Simulation summary

optB86b-vdW gives SnSiGeN4 in Pm (remark: doubtful: it includes the strain energy of another functional's geometry) a ΔH_mix relative to SnGe2N4 (Pm) and SnSi2N4 (Pm) of -20.08 meV per atom.
SCAN predicts that MoReP2As2 in P1 has a density of states N(E) averaged over approximately EF ± 0.4 eV of 0.256 states/eV per atom.
DFT (LDA) predicts that Sb substituting for Te in a sheet of B2CTe (25% Sb) has a density of states N(E) averaged over approximately EF ± 0.4 eV of 0.202 states/eV per atom.
hybrid DFT (HSE06) predicts that a (110) surface slab of InP (indium monophosphide) (approximately 8 Å thick) has a calculated energy band gap of 1.98 eV.
SevenNet-0 (machine-learned potential) gives ordered AgAl0.75Ga0.25OSe in R3m (remark: doubtful: it includes the strain energy of another functional's geometry) an E_form of -0.92 eV/atom.
DFT-PBE gives the (010) ordered Ta0.5Nb0.5As0.5P0.5 surface in Imm2 (5.2 Å slab) an E_vac − EF of 4.47 eV.
hybrid DFT (HSE06) predicts that ZnMg2O3 in Immm has a calculated width of the largest electronic gap close to EF of 4.698 eV and a calculated energy separation between the highest filled and lowest empty states of 4.698 eV.
SevenNet-0 (machine-learned potential) gives ordered Hf0.5Zr0.5TaNbVC4 in R3m a C44 of 132.5 GPa and a Γ-point frequency of the computational cell's topmost phonon branch of 632.4 cm^-1.
vdW-DF-cx predicts that a (010) slab of Sc2S3 (discandium trisulfide) in C2/m (21.9 Å slab) has an electron affinity χ of 4.24 eV.
Experiment gives SiO2 (C2/c) a volume of 12.67 Å³/atom (298 K, diffraction). MACE-MPA-0 (machine-learned potential) gives moganite (silicon(IV) oxide) an atomic volume of 13.8 Å³ per atom.
PET-OMAD-S (machine-learned potential) predicts that the (010) gamma-caesium lead iodide surface (4.9 Å slab) has a surface energy of 0.11 J/m^2.
HSE06@PBE gives the (010) AlGaSe3 surface in Cc (10.3 Å slab) an electron affinity χ of 3.98 eV.
DFT-PBE gives a (11-20) slab of LiBiO3 (lithium bismuthate) in R-3c (8.2 Å slab) an electron affinity χ of 7.03 eV.
DFT-PBEsol gives perovskite KNiF3 in Pm-3m an atomic volume of 12.8 Å³ per atom.
DFT-PBE gives HfNF in P-1 an E_form of -2.41 eV/atom.
PET-OMat-S (machine-learned potential) gives ScHfMg2Ca2Ge4 in Amm2 an atomic volume of 21.2 Å³ per atom.